First-principles data

crystal  space group  case  measured  theory  remark  result
Ga4NPAs2  P-4m2  neutral N interstitial, 32-atom cell  -  evGW0@r2SCAN  -  calculated widest gap near the Fermi level 0.777 eV; calculated gap between filled and empty levels 0.777 eV
Ga2 Ge1 O8 Sc2  C2/m  neutral antisite Sc on the Ga sublattice (Sc_Ga), 26-atom supercell  -  evGW0@PBEsol  -  calculated widest gap near the Fermi level 5.448 eV; calculated gap between filled and empty levels 5.448 eV
rock-salt AgBr  Fm-3m  -  band gap 2.68 eV (indirect)  r2SCAN  -  calculated widest gap near the Fermi level 1.246 eV; calculated gap between filled and empty levels 1.246 eV
Cd3 Mg1 S2 Se2  Amm2  Te dopant on a Se site (Te_Se), substituted fraction x = 1/8  -  DD-r2SCANH  -  calculated widest gap near the Fermi level 2.465 eV; calculated gap between filled and empty levels 2.465 eV
MgPb2Se3  P-3m1  neutral Mg vacancy, 48-atom cell  -  HSE06  -  calculated widest gap near the Fermi level 0.551 eV; calculated gap between filled and empty levels 0.000 eV
triclinic CuWO4  -  Bi dopant on a W site (Bi_W), substituted fraction x = 1/4  undoped CuWO4 (P-1): band gap 2.3 eV  HSE06  not the ground state; doubtful  calculated widest gap near the Fermi level 1.337 eV
Mo1 S1 Se7 W3  Pm  -  -  HSE06  -  calculated widest gap near the Fermi level 1.426 eV; calculated gap between filled and empty levels 1.426 eV
calcium titanate-type MgAl2O4  -  -  -  r2SCAN+rVV10  -  calculated widest gap near the Fermi level 6.191 eV; calculated gap between filled and empty levels 6.191 eV
vacancy-ordered double perovskite Cs2TeBr6  Fm-3m  Cl dopant on a Br site (Cl_Br), substituted fraction x = 1/24  undoped Cs2TeBr6 (Fm-3m): optical gap 2.2 eV (optical)  HSE06  -  calculated widest gap near the Fermi level 2.646 eV; calculated gap between filled and empty levels 2.646 eV
Ag2 Br2 Cl3 Cs3  Fmmm  -  -  DD-r2SCANH  -  calculated widest gap near the Fermi level 4.831 eV; calculated gap between filled and empty levels 4.831 eV
Cl9 Nb2 S4 Tl5  Immm  Pb dopant on a Tl site (Pb_Tl) (6-fold site), substituted fraction x = 1/10  -  HSE06  -  calculated widest gap near the Fermi level 2.373 eV; calculated gap between filled and empty levels 0.000 eV
O2 Zr1  Pca2_1  Cd dopant on a Zr site (Cd_Zr), Cd doping level: 25%  undoped O2 Zr1 (phase not stated): band gap 5.8 eV  HSE06  -  calculated widest gap near the Fermi level 3.095 eV; calculated gap between filled and empty levels 0.348 eV; net spin moment of the cell 2 μB; largest spin moment on one atom 0.731 μB
Ge2 In2 O7  I4_1/amd  Mo dopant on an In site (Mo_In), substituted fraction x = 1/8  undoped Ge2 In2 O7 (C2/m): band gap 4.43 eV  HSE06  doubtful  calculated widest gap near the Fermi level 1.338 eV
Mo4 S3 Te5  P1  Se dopant on a S site (Se_S) (site 1 of 3), substituted fraction x = 1/6  -  r2SCAN+rVV10  -  calculated widest gap near the Fermi level 0.459 eV; calculated gap between filled and empty levels 0.459 eV
Ag1 F6 Na1  R-3  -  -  B1WC  -  calculated widest gap near the Fermi level 3.281 eV; calculated gap between filled and empty levels 3.281 eV
β-TeI  -  -  band gap 0.78 eV (β, single crystal, thermal gap from conductivity, electrical conductivity vs temperature)  TASK  -  calculated widest gap near the Fermi level 1.327 eV; calculated gap between filled and empty levels 1.327 eV
La1 O2  C2/m  Se dopant on an O site (Se_O) (5-fold site), substituted fraction x = 1/36  -  DD-PBE0  -  calculated widest gap near the Fermi level 5.025 eV; calculated gap between filled and empty levels 5.025 eV
Sn3Ge2SiN8  R3m  C substituting for N (site 1 of 4), 1 in 32  -  HSE06  -  calculated widest gap near the Fermi level 1.069 eV; calculated gap between filled and empty levels 0.000 eV; net spin moment of the cell 1 μB; largest spin moment on one atom 0.270 μB
Ga4Al3P2As5  P1  Ge substituting for P (next to 2 Al and 2 Ga), 1 in 4  -  PBEsol  -  calculated widest gap near the Fermi level 1.059 eV; calculated gap between filled and empty levels 0.000 eV
B-Ta2O5  -  neutral O interstitial (O_i), 28-atom supercell  undoped Ta2O5 (Amm2): band gap 4.0 eV (powder, diffuse reflectance)  HSE06  -  calculated widest gap near the Fermi level 4.411 eV; calculated gap between filled and empty levels 4.411 eV
Li4HF3  Pm-3m  O substituting for F, 1 in 12  -  PBEsol  -  calculated widest gap near the Fermi level 6.411 eV; calculated gap between filled and empty levels 0.000 eV
Ag1 Br1 O2 Sr2  R-3m  -  -  HSE06  -  calculated widest gap near the Fermi level 4.227 eV; calculated gap between filled and empty levels 4.227 eV
Ga2 S1 Se2  Imm2  neutral vacancy on the Se sublattice (V_Se), 45-atom supercell  -  vdW-DF2  -  calculated widest gap near the Fermi level 1.275 eV; calculated gap between filled and empty levels 1.275 eV
O4 Sc1 Y1  Cm  -  -  r2SCAN  -  calculated widest gap near the Fermi level 4.102 eV; calculated gap between filled and empty levels 4.102 eV